In2Te3 [Cc] / r2SCAN+rVV10 and r2SCAN / strongest Raman line: 105 cm-1 / strongest Raman line percent of area: 60 / strongest Raman line efficiency: 25000 ×10⁻⁹ per cm per sr / total Raman efficiency: 41000 ×10⁻⁹ per cm per sr / mean electronic permittivity: 8.87
chalcopyrite AgGaS2 [I-42d, No. 122] / r2SCAN / strongest Raman line: 289 cm-1 / strongest Raman line percent of area: 60 / strongest Raman line efficiency: 2400 ×10⁻⁹ per cm per sr / total Raman efficiency: 4000 ×10⁻⁹ per cm per sr / mean electronic permittivity: 6.24 [lab value: electronic permittivity 5.7 (optical reflectivity)]
Na2O2 [P-62m] / r2SCAN / strongest Raman line: 809 cm-1 / strongest Raman line percent of area: 63 / strongest Raman line efficiency: 85 ×10⁻⁹ per cm per sr / total Raman efficiency: 140 ×10⁻⁹ per cm per sr / mean electronic permittivity: 2.36
ZnIn2TiO6 [R3, No. 146] / r2SCAN / strongest Raman line: 95 cm-1 / strongest Raman line percent of area: 20 / strongest Raman line efficiency: 260 ×10⁻⁹ per cm per sr / total Raman efficiency: 1300 ×10⁻⁹ per cm per sr / mean electronic permittivity: 4.83
Ba3Y2O6 [I4/mmm, No. 139] / r2SCAN / strongest Raman line: 571 cm-1 / strongest Raman line percent of area: 30 / strongest Raman line efficiency: 77 ×10⁻⁹ per cm per sr / total Raman efficiency: 260 ×10⁻⁹ per cm per sr / mean electronic permittivity: 3.86
NbIrSn [F-43m, No. 216] / r2SCAN / strongest Raman line: 189 cm-1 / strongest Raman line percent of area: 70 / strongest Raman line efficiency: 9500 ×10⁻⁹ per cm per sr / total Raman efficiency: 13000 ×10⁻⁹ per cm per sr / mean electronic permittivity: 19.63
YRh3B2 [P6/mmm] / r2SCAN / strongest Raman line: 495 cm-1
Zn3BeO4 [Pmn21] / r2SCAN / strongest Raman line: 614 cm-1 / strongest Raman line percent of area: 31 / strongest Raman line efficiency: 39 ×10⁻⁹ per cm per sr / total Raman efficiency: 130 ×10⁻⁹ per cm per sr / mean electronic permittivity: 3.83